Calculated properties

LuInGa2O6 [P-3m1] by SevenNet-l3i5 (machine-learned potential) => elastic stiffness constant C44 94.56 GPa, isotropic Poisson ratio (VRH) 0.309, polycrystalline longitudinal sound velocity 6.049 km/s, polycrystalline transverse sound velocity 3.181 km/s, elastic-constant Debye temperature T_D 461.8 K
Al₄P₃N [P4̄3m] by DFT (LDA) => elastic stiffness constant C44 76.07 GPa, isotropic Poisson ratio (VRH) 0.264, Vickers hardness predicted by an empirical model 8.943 GPa, polycrystalline longitudinal sound velocity 8.381 km/s, polycrystalline transverse sound velocity 4.747 km/s, elastic-constant Debye temperature T_D 611.6 K
Ti [Fm-3m] by DFT (r2SCAN) => elastic stiffness constant C44 65.23 GPa, isotropic Poisson ratio (VRH) 0.341, polycrystalline longitudinal sound velocity 5.999 km/s, polycrystalline transverse sound velocity 2.950 km/s, elastic-constant Debye temperature T_D 381.0 K; vs experimental value: Ti (P63/mmc): Poisson's ratio = 0.32 (298 K), longitudinal speed of sound = 6130 m/s (293 K), transverse speed of sound = 3.19 km/s (polycrystal); Ti (hcp, P63/mmc): Debye temperature = 420 K (determined near 4 K)
Fe2PtPd5 [P4/mmm] by PET-OMat-S (machine-learned potential) => elastic stiffness constant C44 96.69 GPa, isotropic Poisson ratio (VRH) 0.307, polycrystalline longitudinal sound velocity 4.549 km/s, polycrystalline transverse sound velocity 2.402 km/s, elastic-constant Debye temperature T_D 326.2 K
TiNb3Ru8Al4 [R-3m] by PET-OMat-S (machine-learned potential) => elastic stiffness constant C44 106.9 GPa, isotropic Poisson ratio (VRH) 0.292, polycrystalline longitudinal sound velocity 6.398 km/s, polycrystalline transverse sound velocity 3.467 km/s, elastic-constant Debye temperature T_D 470.2 K
ordered Ga₀.₇₅Al₀.₂₅N [P3m1] by PET-OMAD-S (machine-learned potential) => elastic stiffness constant C44 89.41 GPa, isotropic Poisson ratio (VRH) 0.265, Vickers hardness predicted by an empirical model 15.76 GPa, polycrystalline longitudinal sound velocity 7.746 km/s, polycrystalline transverse sound velocity 4.381 km/s, elastic-constant Debye temperature T_D 649.2 K
CaPd₂ZrSn₂ [R3m] by SevenNet-l3i5 (machine-learned potential) => elastic stiffness constant C44 21.78 GPa, isotropic Poisson ratio (VRH) 0.366, polycrystalline longitudinal sound velocity 3.996 km/s, polycrystalline transverse sound velocity 1.835 km/s, elastic-constant Debye temperature T_D 214.2 K
Pt₆TiSi₂ [P6̄2m] by PET-OMAD-S (machine-learned potential) => elastic stiffness constant C44 93.31 GPa
Mg₂LaPt₉ [R3̄m] by PET-OMat-S (machine-learned potential) => elastic stiffness constant C44 12.08 GPa, isotropic Poisson ratio (VRH) 0.412
rutile HfO₂ by CHGNet 0.3.0 (machine-learned potential) => elastic stiffness constant C44 81.27 GPa, isotropic Poisson ratio (VRH) 0.327; vs experimental value: HfO2 (phase not stated): Poisson's ratio = 0.2
calcite-type GaBO₃ by PET-OMat-S (machine-learned potential) => elastic stiffness constant C44 66.69 GPa, isotropic Poisson ratio (VRH) 0.270, polycrystalline longitudinal sound velocity 7.997 km/s, polycrystalline transverse sound velocity 4.489 km/s, elastic-constant Debye temperature T_D 716.8 K
ordered Hf₀.₅Ti₀.₅N [P4/mmm] by SevenNet-0 (machine-learned potential) => elastic stiffness constant C44 69.96 GPa, isotropic Poisson ratio (VRH) 0.322, polycrystalline longitudinal sound velocity 6.680 km/s, polycrystalline transverse sound velocity 3.426 km/s, elastic-constant Debye temperature T_D 517.3 K